Simulation summary

- hexagonal Ni₅Ce in P6/mmm, #191, 12 GPa, starting space group Cccm (No. 66): GGA-PBEsol D(E) averaged from about 0.4 eV below to about 0.4 eV above E_F 1.180 states/eV per atom, spin polarization around the Fermi energy -12.49 %, largest local magnetic moment (spin contribution) 0.181 Bohr magnetons, enthalpy relative to the P6/mmm phase -0.010 meV per atom
- AlP in P63mc, on the lattice of AlAs: HSE06 calculated band gap 2.88 eV; vs experimental value: unstrained AlP (F-43m): band gap = 2.45 eV (300 K, indirect absorption edge)
- TaNb5N6 in R32, at 6 GPa: GGA-PBE volume 10.7 Å³/atom
- monoclinic NiPdCo₂Ge₄ in Pm, #6, ε_biax = -0.75% in the (001) plane: r²SCAN D(E) averaged from about 0.2 eV below to about 0.2 eV above E_F 0.357 states/eV per atom
- MnGe3S2Se2 in Imm2, +3% biaxial strain in the (001) plane, other dimensions held: MACE-MPA-0 (machine-learned potential) total energy per atom referenced to zero strain 18.19 meV per atom, average of the two in-plane principal stresses (tension taken as positive) 4.341 GPa
- trigonal SnSi₅C₄Ge₂ in P3m1, #156: GGA-PBE heat of formation 0.34 eV atom⁻¹
- orthorhombic TiSiO₄ (titanium orthosilicate) in Cmmm, #65, ε_biax = -2.25% in the (010) plane: PET-OMat-S (machine-learned potential) total energy per atom referenced to zero strain 23.10 meV per atom, average of the two in-plane principal stresses (tension taken as positive) -18.42 GPa
- hexagonal SnZnCr₄C₂ in P-6m2, #187: SevenNet-l3i5 (machine-learned potential) elastic stiffness coefficient c44 39.06 GPa